Simulation summary

Calculations on WSe3 (P21/c) with PBEsol yield a mean atomic volume of 29 Å³ per atom.
With CHGNet 0.3.0 (machine-learned potential), we obtain for hcp Cu a mean atomic volume of 12 Å³ per atom. In the lab, Cu (Fm-3m) shows a volume of 11.58 Å³/atom (diffraction).